Computed values

- GST-124, ultrathin sheet, uniaxial strain of -1% in the sheet plane, transverse to the shortest primitive vector: r2SCAN (remark: doubtful) electron affinity 4.14 eV
- Ge3Sn3N8 (R-3m, No. 166), biaxial ε∥ = -1%, (11-20) plane: PBEsol volume 11.4 Å³/atom
- FeB (Pnma): PET-OMat-S (machine-learned potential) volume 8.0 Å³/atom; vs measured: volume = 8.23 Å³/atom (300 K, diffraction)
- Al2YLaO6 (P4/mmm, No. 123): PBE calculated band gap 3.23 eV
- ZnPb2Pd (Pmm2, No. 25): PBEsol density 10.80 g/cm³, mean distance to the nearest neighbour 2.741 Å, lattice constant a 3.477 Å, lattice constant b 4.240 Å, lattice constant c 6.116 Å, mean distance from the Pb site to its 12 nearest neighbours 3.295 Å
- Mn2LiS4 (Fd-3m, No. 227): AM05 (remark: doubtful) density of states within about 0.4 eV of the Fermi level 0.467 states/eV per atom, spin polarisation near the Fermi level -83.05 %
- CdPtLi2 (F-43m, No. 216): r2SCAN density of states within about 0.2 eV of the Fermi level 0.291 states/eV per atom, mean Fermi velocity 8.136 10⁵ m/s, shear modulus (Hill average) 14.02 GPa, Young's modulus (Hill average) 39.53 GPa, elastic constant C11 76.25 GPa, elastic constant C12 71.48 GPa
- Ru3Cu2NiAl6 (Cmmm), -3.6% uniaxial strain along [010], other dimensions held: PBEsol density of states within about 0.4 eV of the Fermi level 0.308 states/eV per atom, energy relative to the unstrained cell 19.24 meV/atom, uniaxial stress, positive in tension -13.64 GPa
- GaInN2 (Pmn2_1, No. 31): HSE06@PBE calculated band gap 1.64 eV; vs measured: In0.5Ga0.5N (alloy, wurtzite, P63mc): band gap = 1.75 eV (film, 295 K, optical absorption)
- InPd2 (P6_3/mmc, No. 194): LDA volume 15.9 Å³/atom
- TiSiC2 (P3m1, No. 156), +1.5% biaxial strain in (0001), no Poisson relaxation: r2SCAN+rVV10 (remark: doubtful) mean electron effective mass 0.30 m_e
- Ga2YLaO6 (R32, No. 155): HSEsol calculated band gap 5.61 eV